Calculated properties

| crystal | space group | system | method | remark | result | lab value |
|---|---|---|---|---|---|---|
| Y2Pt3Si | R-3m | - | GGA-PBEsol | - | cell volume per atom 17.6 A^3/atom | - |
| Pb2Be4S3Se3 | P3m1 | - | r²SCAN | without LO-TO splitting | maximum zone-center phonon frequency (no LO-TO splitting) 519 1/cm | - |
| CsTlLi2Sn2S4 | Cm | - | GGA-PBEsol | doubtful | one-third of the trace of the high-frequency dielectric tensor 7.511; directionally averaged long-wavelength refractive index 2.741 | - |
| GaMoZn2 | P4/mmm, tetragonal | - | PET-OMat-S (machine-learned potential) | - | elastic modulus C44 70.16 GPa; isotropic Poisson ratio (VRH) 0.367 | - |
| tiemannite (mercury selenide) | - | -2% biaxial strain in the (110) plane | Stillinger-Weber (force field) | - | total energy per atom referenced to zero strain 5.729 meV atom⁻¹; average in-plane stress (σxx + σyy)/2 (tensile > 0) -1.636 GPa | - |
| Al2As2InP | Pm, monoclinic | - | SevenNet-0+D3(BJ) (machine-learned potential) | without LO-TO splitting | maximum zone-center phonon frequency (no LO-TO splitting) 416 1/cm | - |
| BrH4INa6 | C2/m, monoclinic | - | DD-r²SCANH | - | computed band gap 5.23 eV | - |
| titanium monoxide | P-62m, hexagonal | +1.5% biaxial strain in the (0001) plane | GGA-PBEsol | without LO-TO splitting | maximum zone-center phonon frequency (no LO-TO splitting) 562 1/cm | - |
| VSb4 | C2/c | - | PET-OMat-S (machine-learned potential) | - | cell volume per atom 27.3 A^3/atom | - |
| BiCl6MgRb | P312, trigonal | - | GGA-PBEsol | - | average electron effective mass 1.21 m_0 | - |
| PbPt4Si3Ti4 | I-42m, tetragonal | - | PET-OMAD-S (machine-learned potential) | - | incompressibility 162 GPa | - |
| germanium diselenide | C2221, orthorhombic | - | HSE06 | - | computed direct band gap 2.179 eV | GeSe2 (P21/c): band gap = 2.5 eV (crystalline) |
| magnesium boron nitride | P4/mmm, tetragonal | -1.2% uniaxial strain along [001] | GGA-PBEsol | - | lowest optical phonon frequency at Γ (imaginary shown as negative) 144.9 1/cm | - |
| L10 iron platinum | P4/mmm, tetragonal | - | GGA-PBEsol | - | lowest optical phonon frequency at Γ (imaginary shown as negative) 167.3 1/cm | - |
| barium indate | P21/c, monoclinic | - | LAK | doubtful: it includes the strain energy of another functional's geometry | formation enthalpy -2.25 eV/atom | - |
| nickel diphosphide | Pnnm, orthorhombic | - | PET-OMAD-S (machine-learned potential) | without LO-TO splitting | maximum zone-center phonon frequency (no LO-TO splitting) 444 1/cm | - |
| Cd4MnSe2Te3 | Imm2 | - | PBEsol+DMFT | not the ground state | largest lasting magnetic moment of any d shell in the paramagnetic regime 4.814 μB; largest instantaneous d-shell magnetic moment 4.834 μB | - |
| Al4LuNb | F-43m, cubic | - | optB88-vdW | - | formation enthalpy -0.40 eV/atom | - |
| CuAgB2S2Se2 | C2 | +1.6% biaxial strain in the (010) plane | r²SCAN | - | lowest optical phonon frequency at Γ (imaginary shown as negative) 37.94 1/cm; one-third of the trace of the high-frequency dielectric tensor 8.010; directionally averaged long-wavelength refractive index 2.830 | - |
| As2PS3Sc6 | C2/m, monoclinic | - | OFR2 | - | cell volume per atom 18.5 A^3/atom | - |
| CCuNO | P63mc, hexagonal | - | r²SCAN+D3(BJ) | - | cell volume per atom 11.9 A^3/atom | - |
| CuPt-ordered Ga0.5Al0.5As | R3m, rhombohedral | +1.5% biaxial strain in the (0001) plane, other dimensions held | evGW0@r²SCAN | - | computed band gap 1.66 eV | - |
| Br2HY | P63/mmc, hexagonal | +2.4% biaxial strain in the (0001) plane | rVV10 | - | cell volume per atom 23.1 A^3/atom | - |
| ordered Ba0.8Sr0.2O | I4/m, tetragonal | - | rigid-ion Morse (force field) | - | cell volume per atom 20.0 A^3/atom | - |
| Mg2BC2 | I4/mmm | - | r²SCAN | - | cell volume per atom 11.5 A^3/atom | - |
| AlBP2 | P-4m2, tetragonal | - | GGA-PBEsol | - | cell volume per atom 15.7 A^3/atom | - |
| As3B4Bi3Ga2 | P3m1, trigonal | - | r²SCAN | - | cell volume per atom 20.2 A^3/atom | - |
| wurtzite InP | P63mc | - | GGA-PBEsol | without LO-TO splitting | maximum zone-center phonon frequency (no LO-TO splitting) 327 1/cm | InP (zinc blende, F-43m): highest zone-centre phonon = 302 cm⁻¹ (confocal micro-Raman) |
| K2Na2O4Sn | C2/m, monoclinic | - | r²SCAN-L | - | computed direct band gap 1.365 eV | - |
| Ag2P4Sr3Zn2 | P-3m1, trigonal | - | r²SCAN | - | incompressibility 64 GPa | - |
| BaIrP2Rh | I-4m2, tetragonal | - | GGA-PBEsol | - | basal-plane ρλ 14.39 10⁻¹⁶ Ω m²; isotropic Poisson ratio (VRH) 0.273; polycrystalline P-wave velocity 4.602 km/s; aggregate shear-wave velocity VS 2.572 km/s; Debye temperature derived from elastic moduli 318.0 K | - |
| ordered Zn1.5Hg0.5WO4 | P1, triclinic | +2.4% uniaxial strain along [001], other dimensions held | HSE06 | - | computed direct band gap 2.168 eV | - |